triclinic Fe4GeAs3Te4 (P1); r²SCAN; maximum on-site magnetic moment 0.93 μB; net magnetization 0.05 T; magnitude of the spin polarisation P at the Fermi energy 1 %; min(E_non-FM) − E_FM -28 meV per magnetic atom
SrTa2O6 (Pbcn); HSE; formation energy -3.09 eV per atom
orthorhombic AlTi4Ge2AsO16 (Pmma); HSE; calculated E_g^SOC 2.79 eV
cubic barium magnesium orthosilicate (P2_13); HSE; calculated E_g (direct) 6.06 eV
Rb2Sc6Se6S3 (P-31m), (0001) surface; r²SCAN; vacuum work function 2.38 eV
Sr3Sn4As5 (P-3m1); r²SCAN+rVV10; formation energy -0.73 eV per atom
cubic NaBa4B3N6 (Im-3m); r²SCAN+rVV10; total magnetic moment per atom 0.00 μB per atom
monoclinic MnSnSi2O6 (111) surface (C2/c); r²SCAN+U; surface energy 0.64 J m⁻²
trigonal InBO2 (P-3m1); r²SCAN; ρ_calc 3.86 g/cc; E_coh 5.44 eV per atom
Sr2PdSe (R-3m); QSGW with the vertex; vertex-corrected QSGW band gap 1.65 eV; E_g^dir (QSGW + vertex) 1.65 eV
cubic HfRuIrIn (F-43m); r²SCAN; shear modulus of elasticity 112 GPa; Young's modulus 285 GPa
PbTiI6 (P-3m1); r²SCAN+rVV10; total magnetic moment per atom 0.00 μB per atom
Ta2VO6 (I41/amd), (101) surface; r²SCAN; vacuum work function 3.68 eV
Cu3Nb4O14 (P21/c); r²SCAN; ρ_calc 5.59 g/cc; E_coh 5.74 eV per atom; density of states at the Fermi energy 0.135 per eV per atom
rhombohedral Tl3PbAl7S13 (R3c); r²SCAN; shear modulus of elasticity 11 GPa; Young's modulus 27 GPa
orthorhombic Mn3N4 (121) surface (Pnma); r²SCAN; vacuum work function 5.16 eV
tetragonal SrRhGe3 (I4mm); r²SCAN; ρ_calc 6.75 g/cc; E_compound − E_competing phases -7 meV per atom; E_coh 4.38 eV per atom; density of states at the Fermi energy 0.33 per eV per atom
MoTeSe (P63mc), (11-28) surface; r²SCAN+rVV10; surface energy 0.86 J m⁻²
MnCr2O4 (Fd-3m); r²SCAN; incompressibility 189 GPa; vs observed: bulk modulus = 199.2 GPa (powder, synchrotron XRD in diamond-anvil cell to 9 GPa)
monoclinic aluminium arsenate (P2/c); r²SCAN; incompressibility 247 GPa; vs observed: AlAsO4 (low-quartz type, P3121): bulk modulus = 36 GPa (single crystal, single-crystal X-ray diffraction in diamond-anvil cell)
LiAlSiO4 (P6422); r²SCAN; ρ_calc 2.34 g/cc; E_compound − E_competing phases 37 meV per atom; E_coh 6.02 eV per atom; vs observed: LiAlSiO4 (low eucryptite, trigonal): density = 2.67 g/cm³ (293 K)
BaAl2O4 (P6322); HSE; calculated E_g (direct) 5.81 eV; vs observed: BaAl2O4 (P63): band gap = 5.8 eV (approximate)
orthorhombic CdS2 (101) surface (Pnnm); r²SCAN+rVV10; surface energy 0.46 J m⁻²
orthorhombic AlGeTaO6 (021) surface (Pbcn); r²SCAN; E_vac − E_VBM 7.13 eV
La2PtSe2 (Pnma); r²SCAN+rVV10; cell volume per atom 27.5 Å3/atom
rhombohedral thallium arsenic selenide (R3m); DD-RSH-CAM with spin-orbit coupling; calculated DD-RSH-CAM minimum direct gap minus fundamental gap 0.00 eV
La2MgIrO6 (P21/c); r²SCAN; shear modulus of elasticity 66 GPa; Young's modulus 174 GPa
distorted perovskite calcium hafnium sulfide; r²SCAN+rVV10; ρ_calc 4.85 g/cc; E_compound − E_competing phases 19 meV per atom; E_coh 5.69 eV per atom
monoclinic Ti7Rh10Ga3 (Cm); r²SCAN; incompressibility 208 GPa
monoclinic K2Zn3H8 (P2_1/c); HSE; calculated E_g (direct) 4.70 eV
monoclinic Cs2DyLuSe2S2 (Pm); r²SCAN+rVV10; formation energy -2.07 eV per atom
trigonal Cu18In9Ga8CmO36 (P-3m1); r²SCAN; calculated band gap E_g 0.80 eV